Calculated properties

HSE06 run on Cd2Hg2ZnS5 (Cm) finished: V/N = 24.5 Å^3/atom
PBEsol run on Zn6Se5Te (P31m) finished: V/N = 23.2 Å^3/atom
MACE-MPA-0 (machine-learned potential) run on NbCo (Pnma) finished: V/N = 14.5 Å^3/atom
PBEsol run on SrIr2SnSb (P4/nmm) finished: V/N = 21.5 Å^3/atom
r2SCAN+rVV10 run on Pd2Te (I4/mmm) finished: V/N = 17.6 Å^3/atom
PBEsol run on Bi2ScAlO6 (R3) finished: V/N = 12.2 Å^3/atom
r2SCAN run on CdAlSbSe (R3m) finished: V/N = 29.0 Å^3/atom
PBEsol run on Mg2ScCu (I4/mmm) finished: V/N = 19.2 Å^3/atom
PET-OMat-S (machine-learned potential) run on Zr4InSiC2 (P-6m2) finished: V/N = 17.4 Å^3/atom
r2SCAN+D3(BJ) run on Ti2STe3 (Pm) finished: V/N = 25.5 Å^3/atom
r2SCAN run on CdHg4SSe4 (Imm2) finished: V/N = 28.7 Å^3/atom
r2SCAN run on B3 LiCl finished: V/N = 20.4 Å^3/atom [experiment: LiCl (Fm-3m): volume = 17.00 Å³/atom (diffraction)]
PBEsol run on calcium titanate-type MgAl2O4 finished: V/N = 8.6 Å^3/atom [experiment: MgAl2O4 (Fd-3m): volume = 9.42 Å³/atom (diffraction)]
r2SCAN run on Sc4OsCl4 (C2/c) finished: V/N = 22.0 Å^3/atom
HSE06 run on Rb3NaAu2Bi2 (Pm) finished: V/N = 37.2 Å^3/atom
MACE-MPA-0 (machine-learned potential) run on VP4 (C2/m) finished: V/N = 14.9 Å^3/atom
PBEsol run on LaRhGe (I41md) finished: V/N = 22.0 Å^3/atom
r2SCAN run on Y2ScIn2 (P4/mbm) finished: V/N = 27.4 Å^3/atom
PBEsol run on Ga2BiSbS4 (P2/m) finished: V/N = 21.8 Å^3/atom
SevenNet-0 (machine-learned potential) run on U2Co3Ge (P63/mmc) finished: V/N = 14.8 Å^3/atom
PET-MAD-S 1.6 (machine-learned potential) run on Sr6As2PAt3 (C2/m) finished: V/N = 37.6 Å^3/atom
r2SCAN+rVV10 run on Zr4CoRu3Si4 (P-1) finished: V/N = 15.7 Å^3/atom
MACE-MPA-0+D3(BJ) (machine-learned potential) run on As3Se2SCl3 (R3) finished: V/N = 25.5 Å^3/atom
PBEsol run on HfZr5P2As2 (Cm) finished: V/N = 19.5 Å^3/atom
PET-OMAD-S (machine-learned potential) run on Sr6GeN2 (C2/m) finished: V/N = 30.5 Å^3/atom
r2SCAN run on orthorhombic YInO3 finished: V/N = 12.9 Å^3/atom [experiment: YInO3 (P63cm): volume = 13.86 Å³/atom (diffraction)]
PBEsol run on FeAlGe (P4/nmm) finished: V/N = 14.0 Å^3/atom
r2SCAN run on Mg3YScCo2 (C2/m) finished: V/N = 20.3 Å^3/atom
PET-OMAD-S (machine-learned potential) run on PtCu5 (P2/m) finished: V/N = 12.1 Å^3/atom
r2SCAN run on SrSbH (P1) finished: V/N = 25.7 Å^3/atom
PBEsol run on Sr2Ag2Ge (C2/c) finished: V/N = 25.0 Å^3/atom
PET-OMAD-S (machine-learned potential) run on Ca3Cu7MgZn (R-3m) finished: V/N = 16.5 Å^3/atom